crystal; space group; theory; result; expt.
tetragonal SnPb4Ge5; No. 119; SevenNet-0 (machine-learned potential); "modulus of rigidity (Hill average) 9.04 GPa; Hill Young's modulus EH 25.31 GPa; elastic stiffness constant C11 53.79 GPa; elastic stiffness constant C12 34.94 GPa; elastic stiffness constant C13 36.75 GPa; elastic stiffness constant C33 54.13 GPa"; -
orthorhombic Ga3Al3NAs5; No. 25; MACE-MPA-0 (machine-learned potential); "modulus of rigidity (Hill average) 30.35 GPa; Hill Young's modulus EH 79.95 GPa; polycrystalline Poisson's ratio ν (Hill average) 0.317; theoretical Vickers hardness (Hv, empirical model) 4.583 GPa; longitudinal acoustic velocity (polycrystalline average) 5.072 km s⁻¹; transverse sound velocity vt of the polycrystalline aggregate 2.625 km s⁻¹"; -
monoclinic PrSmO3; No. 10; SevenNet-l3i5 (machine-learned potential); "modulus of rigidity (Hill average) 37.38 GPa; Hill Young's modulus EH 101.9 GPa"; -
tetragonal Hf2RuN3; No. 139; PET-OMat-S (machine-learned potential); "modulus of rigidity (Hill average) 115.8 GPa; Hill Young's modulus EH 300.1 GPa; elastic stiffness constant C11 437.3 GPa; elastic stiffness constant C12 197.8 GPa; elastic stiffness constant C13 121.2 GPa; elastic stiffness constant C33 453.3 GPa"; -
orthorhombic Ti3WAl8; No. 38; SevenNet-0 (machine-learned potential); "modulus of rigidity (Hill average) 14.52 GPa; Hill Young's modulus EH 41.65 GPa; polycrystalline Poisson's ratio ν (Hill average) 0.434; longitudinal acoustic velocity (polycrystalline average) 5.112 km s⁻¹; transverse sound velocity vt of the polycrystalline aggregate 1.745 km s⁻¹; Debye temperature from elastic constants 235.6 K"; -
orthorhombic AsP; No. 36; DFT-LDA; "modulus of rigidity (Hill average) 26.85 GPa; Hill Young's modulus EH 67.50 GPa; polycrystalline Poisson's ratio ν (Hill average) 0.257"; -
orthorhombic Ba3HfZrSnO9; No. 38; MACE-MPA-0 (machine-learned potential); "modulus of rigidity (Hill average) 87.48 GPa; Hill Young's modulus EH 218.6 GPa"; -
cubic Ga4SbAs3; No. 215; GFN1-xTB (tight binding); "modulus of rigidity (Hill average) 21.73 GPa; Hill Young's modulus EH 57.83 GPa; elastic stiffness constant C11 79.48 GPa; elastic stiffness constant C12 45.66 GPa; elastic stiffness constant C44 25.70 GPa; polycrystalline Poisson's ratio ν (Hill average) 0.331"; -
Sc2O2Se; I4/mmm; SevenNet-0 (machine-learned potential); "modulus of rigidity (Hill average) 20.96 GPa; Hill Young's modulus EH 58.51 GPa; elastic stiffness constant C11 193.8 GPa; elastic stiffness constant C12 61.46 GPa; elastic stiffness constant C13 43.63 GPa; elastic stiffness constant C33 163.0 GPa"; -
monoclinic Al3PAs2; No. 8; GFN1-xTB (tight binding); "modulus of rigidity (Hill average) 31.74 GPa; Hill Young's modulus EH 82.51 GPa; maximum zone-centre phonon frequency ω_max of the modelled cell 404.7 cm-1; energy difference ΔE with respect to the Imm2 ordered configuration 0.640 meV per atom"; -
wurtzite InP; -; PBEsol+D3(BJ); "modulus of rigidity (Hill average) 31.59 GPa; Hill Young's modulus EH 82.26 GPa; elastic stiffness constant C11 114.7 GPa; elastic stiffness constant C12 51.51 GPa; elastic stiffness constant C13 39.32 GPa"; "InP (F-43m): shear modulus 34.3 GPa (isotropic average of measured elastic constants); InP (zincblende, F-43m): Young's modulus 92 GPa (single crystal, 300 K, any direction within (111) plane, derived from measured elastic constants, ultrasound velocity)"
rhombohedral NiBi2SnO6; No. 146; MACE-MPA-0 (machine-learned potential); "modulus of rigidity (Hill average) 48.01 GPa; Hill Young's modulus EH 124.7 GPa; elastic stiffness constant C11 199.2 GPa; elastic stiffness constant C12 113.6 GPa; elastic stiffness constant C13 51.11 GPa; elastic stiffness constant C33 138.0 GPa"; -
trigonal Ca2AsCl; No. 156; PET-MAD-S 1.6 (machine-learned potential); "modulus of rigidity (Hill average) 9.66 GPa; Hill Young's modulus EH 26.59 GPa; elastic stiffness constant C11 62.43 GPa; elastic stiffness constant C12 22.19 GPa; elastic stiffness constant C13 22.58 GPa; elastic stiffness constant C33 64.68 GPa"; -
Fe2PdPt3Ni2; Cmmm; SevenNet-0 (machine-learned potential); "modulus of rigidity (Hill average) 63.14 GPa; Hill Young's modulus EH 167.4 GPa; polycrystalline Poisson's ratio ν (Hill average) 0.326; longitudinal acoustic velocity (polycrystalline average) 4.158 km s⁻¹; transverse sound velocity vt of the polycrystalline aggregate 2.114 km s⁻¹; Debye temperature from elastic constants 296.0 K"; -
rock-salt ZnS; Fm-3m; CHGNet 0.3.0 (machine-learned potential); "modulus of rigidity (Hill average) 30.25 GPa; Hill Young's modulus EH 81.38 GPa; elastic stiffness constant C11 156.5 GPa; elastic stiffness constant C12 53.02 GPa; elastic stiffness constant C44 20.79 GPa; polycrystalline Poisson's ratio ν (Hill average) 0.345"; "ZnS (F-43m): Young's modulus 87.6 GPa; ZnS (cubic, F-43m): shear modulus 33 GPa (polycrystal, 293 K); ZnS (sphalerite, F-43m): Poisson's ratio 0.31"
hexagonal CsBa2AsCl2; No. 187; MACE-MPA-0 (machine-learned potential); "modulus of rigidity (Hill average) 11.14 GPa; Hill Young's modulus EH 28.07 GPa; elastic stiffness constant C11 38.50 GPa; elastic stiffness constant C12 16.30 GPa; elastic stiffness constant C13 9.58 GPa; elastic stiffness constant C33 29.91 GPa"; -